Calculated properties

Ni3Zn3GaSb (Amm2) by DFT (PBEsol) → electronic density of states near the Fermi level (within about 0.2 eV) 0.414 states/eV per atom
SnTe5 (Cmcm) by PBE+D3(BJ) → density 6.573 g cm⁻³, mean distance to the closest neighbouring atom 3.047 Å, cell parameter a 4.194 Å, cell parameter along the b axis 15.08 Å, c lattice constant 12.09 Å, mean distance between the tin site and the 8 closest atoms 3.231 Å
MgZn2O3 (P3m1), P3m1 order with 17% unlike pairs by PBE0@PBE → theoretical smallest direct gap 3.753 eV [lab value: MgZn2O3 (alloy, P63mc): band gap = 3.99 eV (film, optical transmission)]
Ag2Tl3MnF9 (Pmc21) by r2SCAN meta-GGA → largest atomic spin magnetic moment 2.930 μ_B
SnGeSi2O8 (P3), at 2 GPa by r2SCAN meta-GGA → cell parameter a 5.101 Å, c lattice constant 9.180 Å, density 3.014 g cm⁻³, mean distance to the closest neighbouring atom 1.671 Å, shortest center-to-vertex distance in the Sn coordination polyhedron 1.901 Å, longest center-to-vertex distance in the Sn coordination polyhedron 1.936 Å
ordered AlAs0.5P0.5 (P-6m2) by PBE+D3(BJ) (remark: without LO-TO splitting) → highest Γ-point phonon frequency 491 cm^-1
MgAl3 (Cmmm), +1.5% biaxial strain parallel to (001) by DFT (PBEsol) → cell parameter a 5.902 Å, cell parameter along the b axis 8.285 Å, c lattice constant 2.904 Å, density 2.461 g cm⁻³, mean distance to the closest neighbouring atom 2.904 Å, shortest center-to-vertex distance in the Mg coordination polyhedron 2.904 Å
α-MoSi2, +2% biaxial strain parallel to (110) by revPBE → theoretical band-gap energy 0.00 eV
HfTe2 (P-3m1) by vdW-DF (remark: without LO-TO splitting) → highest Γ-point phonon frequency 170 cm^-1
ordered Mg0.25Cd0.75O (Pm-3m) by DFT (PBE) → atomic volume 12.9 A^3/atom
GaP (R-3m), +2% biaxial strain parallel to (11-20) by AM05 → atomic volume 21.3 A^3/atom [lab value: unstrained GaP (F-43m): volume = 20.24 Å³/atom (diffraction)]
SnGe2Se2Te (P3m1), -0.75% uniaxial strain along [11-20] by r2SCAN meta-GGA → theoretical smallest direct gap 0.523 eV